GaNbO₄ (C2/m) / r2SCAN meta-GGA / mean interatomic distance between gallium and its 6 nearest neighbouring atoms: 1.986 angstrom
AlB₄N₅ (I4̄), (001)-plane biaxial strain: +3% / PET-MAD-S 1.6 (machine-learned potential) / lattice thermal conductivity (κxx + κyy + κzz)/3 at 300 K: 130.5 W/m-K / κph(300 K) perpendicular to the c axis: 130.1 W/m-K / κL along the c axis at 300 K: 131.5 W/m-K / Tr(κL)/3 at 300 K with zero isotopic mass variance: 139.9 W/m-K
BaAlGaB2O7 (R3), +2.4% uniaxial strain along [11-20] / r2SCAN meta-GGA / static εr: 6.4
Au2InGaSe2Te2 (C2) / r2SCAN meta-GGA / lowest ω_opt(Γ) (< 0 if imaginary): -29.12 cm⁻¹
Sc₃RuRh₂ (P3̄m1) / WC (remark: doubtful: it includes the strain energy of another functional's geometry) / energy relative to the composition-weighted average of ScRh and ScRu in their Pm3̄m forms: -34.08 meV atom⁻¹
FrRuF₆ (R3̄m) / HSE03 / computed energy gap: 3.52 eV
A15 Mo₃Ir, -2% uniaxial deformation along [111] / HSE06 hybrid DFT / lowest ω_opt(Γ) (< 0 if imaginary): 75.07 cm⁻¹
PdNi2Al (P4/mmm) / revTPSS / DOS within ~0.2 eV of EF: 0.734 states/eV per atom / average vF: 2.900 10⁵ m/s / degree of spin polarisation around EF: -56.51 % / largest on-site spin moment: 0.356 μ_B
BaIn₂SnO₆ (R3) / DFT-LDA / volume per atom: 13.8 Å³ per atom
LiLa₂CuO₂Se₂ (P4̄m2), lattice parameters set to LiLa₂CuO₂S₂ values / r2SCAN meta-GGA (remark: doubtful: two programs disagree under PBEsol) / Δn (ne − no): -0.124
Y₂WN₄ (Fddd) / TASK / average electron effective mass: 0.41 m0
ordered Sn₀.₅Ge₀.₂₅Si₀.₂₅ (P3m1) / HSE06 hybrid DFT / DOS within ~0.2 eV of EF: 0.102 states/eV per atom
YCo₂Si₂ (I4/mmm) / r2SCAN meta-GGA / volumetric mass density: 6.050 g cm⁻³ / mean distance to the closest neighbouring atom: 2.404 angstrom / lattice constant a: 3.852 angstrom / lattice parameter c: 9.729 angstrom / mean Y-site bond distance (CN = 16): 3.052 angstrom [experimental value: a = 3.888, c = 9.734 Å (powder, X-ray diffraction)]
SrInGa (P3m1) / HSE06 hybrid DFT (remark: doubtful: it relaxed to a cell whose proportions differ from the given one's by over 8%) / lowest ω_opt(Γ) (< 0 if imaginary): 47.41 cm⁻¹
Co₂SiGe₂ (P3̄m1) / DFT-LDA / lowest ω_opt(Γ) (< 0 if imaginary): 146.2 cm⁻¹
ordered Mg₀.₂Cd₀.₈Te (Imm2) / r2SCAN meta-GGA / volume per atom: 35.0 Å³ per atom
WRu3N4 (P3m1) / optB88-vdW / DOS within ~0.2 eV of EF: 0.580 states/eV per atom
SrCaHf₃O₈ (Cm) / r2SCAN meta-GGA / mean interatomic distance between calcium and its 6 nearest neighbouring atoms: 2.431 angstrom / mean interatomic distance between strontium and its 6 nearest neighbouring atoms: 2.514 angstrom
Ti₃TaAl₂C₂ (P3m1) / HSE06 hybrid DFT / computed energy gap: 0.00 eV
Sc4SnO8 (C2/m), on the lattice of Sc4GeO8 / DFT (PBEsol) (remark: without LO-TO splitting) / maximum zone-center phonon frequency (no LO-TO splitting): 733 cm⁻¹
Ta₂TiCo₉ (P3̄m1) / MACE-MPA-0 (machine-learned potential) / polycrystalline transverse sound velocity: 3.096 km s⁻¹ / Debye temperature from elastic wave velocities: 449.1 K
CdAlAsO (Pca2₁) / r2SCAN meta-GGA / mh* (harmonic average over directions): 0.582 m0 / highest Gamma-point phonon wavenumber of the calculated cell: 681.5 cm⁻¹
KTlO2 (P-3m1) / MS2 / computed energy gap: 1.09 eV
InGa2Al3P6 (P3m1) / DFT (PBEsol) / ΔEf: -0.44 eV atom⁻¹
W3Mo (Cmmm) / r2SCAN+rVV10 / ΔEf: 0.00 eV atom⁻¹
Sr2ScTaO6 (R-3) / SevenNet-0+D3(BJ) (machine-learned potential) / volume per atom: 13.2 Å³ per atom
ZnS (P3m1), -1.5% biaxial strain in the (10-10) plane / mBJ / computed minimum direct band gap: 3.737 eV [experimental value: unstrained ZnS (cubic, F-43m): band gap = 3.68 eV (298 K)]
ZnHfN₂ (P3m1) / PBEsol on HSE06 bands + SOC / μh,ab (300 K): 158.5 cm2/V·s / hole mobility parallel to c at T = 300 K: 61.32 cm2/V·s / μp (∥ stress, 300 K): 61.32 cm2/V·s / 300 K mobility of holes averaged over directions perpendicular to the stress: 158.5 cm2/V·s
Eu2AgMg (Amm2) / LDA+U / total magnetic moment per atom: 3.65 Bohr magnetons per atom
SrAg₅ (F4̄3m) / r2SCAN meta-GGA / DOS within ~0.2 eV of EF: 0.463 states/eV per atom
cubic GaN, (110)-plane biaxial strain: -1.2% / PBEsol+D3(BJ) / lowest ω_opt(Γ) (< 0 if imaginary): 561.1 cm⁻¹ / average electronic part of the relative permittivity: 5.825 / zero-frequency electronic refractive index (directional average): 2.413 [experimental value: unstrained GaN (zinc blende, F-43m): electronic permittivity = 5.35 (single crystal, 300 K), refractive index = 2.3 (infrared)]
RbCrF₆ (R3̄), (0001)-plane biaxial strain: -1.2% / r2SCAN meta-GGA / lattice constant a: 7.368 angstrom / lattice parameter c: 7.477 angstrom / volumetric mass density: 3.564 g cm⁻³ / mean distance to the closest neighbouring atom: 1.910 angstrom / minimum first-shell coordination distance d_min of F: 1.768 angstrom / longest F–X distance (X = first-shell neighbor): 1.768 angstrom